TiSe (P63/mmc): calculated and measured properties

Lattice constant a. Calculations give 3.358 Å with PBEsol. Experiment gives 3.56 Å (NiAs type (B8)), 3.572 Å (NiAs type) and 3.57 Å (hP4).

Lattice constant c. Calculations give 6.756 Å with PBEsol. Measurements give 6.233 Å (hexagonal), 6.205 Å (NiAs type), 6.232 Å (NiAs type) and 6.22 Å (diffraction).

Volume. Calculations give 16.65 Å³/atom with HSE06, 17.13 Å³/atom with rMS-RPBEl, 16.49 Å³/atom with PBEsol, 17.15 Å³/atom with r2SCAN, 17.25 Å³/atom with PET-MAD-S 1.6 (machine-learned potential), 16.74 Å³/atom with TM, 17.59 Å³/atom with revPBE, 17.27 Å³/atom with PBE, 16.99 Å³/atom with optB86b-vdW, 17.26 Å³/atom with SevenNet-l3i5 (machine-learned potential), 17.27 Å³/atom with SevenNet-0 (machine-learned potential), 16.15 Å³/atom with LDA, 16.48 Å³/atom with PET-OMAD-S (machine-learned potential) and 16.49 Å³/atom with HISS. Measurements give 17.06 Å³/atom (diffraction).